At the r2SCAN level, AlNi [C2/m, No. 12] shows a volume of 12.6 Å³ per atom. Experimentally, AlNi (Pm-3m) has a volume of 11.96 Å³/atom (diffraction).